First-principles data

| Formula | Symmetry | System | Theory | Remark | Result | observed |
|---|---|---|---|---|---|---|
| RaTe3O8 | P42/m | - | DD-r2SCANH with spin-orbit coupling | - | calculated band gap 4.28 eV | - |
| Zr3TaN2 | P4/nmm | - | r²SCAN | - | bulk modulus 191 GPa | - |
| cubic Y2O3 | - | - | DD-r2SCANH with spin-orbit coupling | - | calculated band gap 6.81 eV | band gap 5.6 eV (cubic) |
| Ta2Ni3Se8 | Pbam | (120) facet, nonmagnetic calculation | r²SCAN | may be polar | surface energy 0.23 J/m² | - |
| Y2CuTe | Cmcm | - | HSE06 | - | calculated band gap 0.00 eV | - |
| CdSnSbP | Cc | - | HSE06 | - | calculated least direct gap 0.54 eV; density 5.35 g/cm³; energy above competing phases 23 meV/atom | - |
| MnCo5Ga4 | R-3m | (01-12) surface | r²SCAN | - | work function 4.44 eV | - |
| Ca2HfO4 | C2/m | - | r²SCAN | - | formation energy -3.36 eV per atom | - |
| Sc5As4Te | P63/mmc | - | PBEsol | - | density 5.24 g/cm³; energy above competing phases 4 meV/atom; states at Fermi level 0.24 per eV per atom | - |
| SrMgPd | P21/c | - | r²SCAN | - | formation energy -0.50 eV per atom | - |
| CaCd2Sb2 | P-3m1 | temperature: 300 | Boltzmann equation in r2SCAN | - | mean lattice thermal conductivity at 300 K by the Boltzmann equation in r2SCAN 1.94 W/(m K); lattice thermal conductivity in its worst direction at 300 K by the Boltzmann equation in r2SCAN 1.55 W/(m K); ratio of the best direction's lattice thermal conductivity to the worst's at 300 K by the Boltzmann equation in r2SCAN 1.38; mean width of the phonons, as a share of their frequency, in r2SCAN at 300 K 4.0 %; share of the lattice thermal conductivity that is tunnelling between modes at 300 K by the Boltzmann equation in r2SCAN 7.07 % | thermal conductivity 1.06 W/(m K) (295 K, less the electrons' part, measured total less a negligible Wiedemann-Franz part) |
| MgTa2N3 | P63/mcm | - | r²SCAN | - | transmittance of daylight through a film 10 nm thick 27 %; plasmonic quality −ε1/ε2 at 633 nm 0.00; reflectance at 633 nm 46 %; contrast of the reflectance between polarisations at 633 nm 5 points | - |
| Y4AsTe3 | Cmmm | - | r2SCAN with the coupling to phonons | - | Sommerfeld coefficient γ in r2SCAN 10.78 mJ/(mol K²) | - |
| alpha-NaVO3 | C2/c | - | r²SCAN | - | bulk modulus 37 GPa | - |
| LaRhGa2 | Cmmm | gap: HSE06 | Meep, on PBEsol | - | mask's difference in best focus between two pitches 8.7 nm; contrast of the mask's dense lines 93.7 % | - |
| Ba8Ti3Nb4O24 | P3m1 | - | r2SCANh | - | electronic permittivity 4.60; lowest optical vibration at Γ -119 cm⁻¹; highest vibration at Γ, with the longitudinal shift 877 cm⁻¹ | - |
| Sb2Te3 | C2/m | - | r2SCAN+D4 | - | shear modulus 8 GPa; Young's modulus 21 GPa | Sb2Te3 (R-3m): shear modulus 18 GPa (polycrystal, 300 K, resonant ultrasound), Young's modulus 45 GPa (polycrystal, 300 K, resonant ultrasound) |
| Mn3Al2Si3O12 garnet | - | - | r2SCAN+U | - | bulk modulus 179 GPa | bulk modulus 174.2 GPa (spessartine) |
| CdInAsS | R3m | (11-20) facet | r2SCAN+rVV10 | - | surface energy 0.60 J/m² | - |
| MnCoSi4 | I4/m | (121) surface | r²SCAN | - | surface energy 1.50 J/m² | - |
| SiTe | Cmc21 | temperature: 300, mass of: Te, mass: 79.0 | Boltzmann equation in r2SCAN+D4, with Te's mass set to 79 | - | mean lattice thermal conductivity at 300 K by the Boltzmann equation in r2SCAN, with one element's mass changed 11.37 W/(m K); lattice thermal conductivity in its best direction at 300 K by the Boltzmann equation in r2SCAN, with one element's mass changed 16.79 W/(m K); lattice thermal conductivity in its worst direction at 300 K by the Boltzmann equation in r2SCAN, with one element's mass changed 1.47 W/(m K); ratio of the best direction's lattice thermal conductivity to the worst's at 300 K by the Boltzmann equation in r2SCAN, with one element's mass changed 11.39; mean lattice thermal conductivity with one isotope of each element at 300 K by the Boltzmann equation in r2SCAN, with one element's mass changed 11.86 W/(m K); mean width of the phonons, as a share of their frequency, at 300 K by the Boltzmann equation in r2SCAN, with one element's mass changed 0.83 % | - |
| KB6 | Pm-3m | - | r²SCAN | - | net magnetic moment 0.00 μB per atom | - |
| Sc12Ni5Al | Immm | - | PBEsol | - | resistivity at 300 K 173.3 μΩ cm | - |
| Sc3Se4 | Cmmm | - | r²SCAN | - | plasma energy in r2SCAN 3.40 eV; resistivity at 300 K of a square wire 8 nm wide in r2SCAN 47.9 μΩ cm; phonon-limited resistivity at 77 K by Ziman's formula in r2SCAN 3.48 μΩ cm; Drude lifetime of the electrons at 300 K in r2SCAN 15.2 fs; rise of the phonon-limited resistivity with temperature at 300 K in r2SCAN 0.374 % per K; ratio of the highest to the lowest resistivity by direction 1.09 | - |